Simulation summary

orthorhombic Si₂CSn in Fmm2, orthorhombic, +2.4% biaxial strain in the (001) plane by DFT (LDA) => calculated band gap 0.00 eV
tetragonal AgAuCdSiS₄ in I-4, tetragonal by hybrid DFT (HSE06) => calculated band gap 1.65 eV
rhombohedral Ga₂Sc₂AlN₅ in R3m, rhombohedral, at 3 GPa by evGW0@r²SCAN => calculated band gap 1.92 eV
HgZn4S5 in I-4 by r²SCAN-L => calculated band gap 1.76 eV
orthorhombic Zr₃SiO in Cmcm, orthorhombic by DFT-PBEsol => calculated band gap 0.00 eV
orthorhombic BaSrAg₄Ge₂Si₂ in Amm2, orthorhombic by DFT (LDA) => calculated band gap 0.00 eV
triclinic Bi₃SbS₄Br₄ in P1, triclinic by r²SCAN+D3(BJ) => calculated band gap 1.73 eV
orthorhombic IrPtGeSi in Pmc2₁, orthorhombic by hybrid DFT (HSE06) => calculated band gap 0.00 eV
TlSe-type InTe by optB86b-vdW => calculated band gap 0.00 eV; vs expt.: band gap = 0.4 eV (tetragonal TlSe-type, 77 K, scanning tunnelling spectroscopy)
monoclinic TlInTi₂O₇ in C2, monoclinic by DD-RSH-CAM => calculated band gap 4.73 eV
BaSr3Ga4Si4 in P-6m2 by DFT (r2SCAN) => calculated band gap 0.00 eV
monoclinic TiPt₂Se₅Te in Cm, monoclinic by HSE06+D3(BJ) => calculated band gap 0.55 eV
tetragonal Ta₂Cu in I4/mmm, tetragonal by revTPSS => calculated band gap 0.00 eV
triclinic Na₂InAlSeS₃ in P1, triclinic by GW (G0W0@r²SCAN) => calculated band gap 4.21 eV
orthorhombic Cu₂GeSTe₂ in Imm2, orthorhombic, +3% uniaxial strain along [001] by DFT-PBEsol => calculated band gap 0.00 eV
Ba3Si5 in P-62m, on the lattice of Sr3Si5 by DFT (r2SCAN) => calculated band gap 0.00 eV
orthorhombic HfTiSi in Fmmm, orthorhombic by PBEsol+DMFT => calculated band gap 0.00 eV
SrAg2Au in R3m by r²SCAN+SOC => calculated band gap 0.00 eV
trigonal TiWVC₃ in P3m1, trigonal, +0.5% biaxial strain in the (10-10) plane by OFR2 => calculated band gap 0.00 eV
hexagonal AlZr₃ in P6₃/mmc, hexagonal by DFT (LDA) => calculated band gap 0.00 eV; vs expt.: AlZr3 (Pm-3m): band gap = 0 eV (a metal, no gap)
MgHgSe2 in P-4m2, +2.4% biaxial strain in the (001) plane by hybrid DFT (HSE06) => calculated band gap 1.48 eV
monoclinic Rb₂BiSbO₄ in C2, monoclinic, -1.5% uniaxial strain along [100] by RS-DDH+SOC => calculated band gap 3.83 eV
monoclinic PbCd₂ZnSe₄ in Pm, monoclinic, +1.2% biaxial strain in the (001) plane by DFT (LDA) => calculated band gap 0.28 eV
rhombohedral CaIn₂P₂ in R-3m, rhombohedral by hybrid DFT (HSE06) => calculated band gap 1.09 eV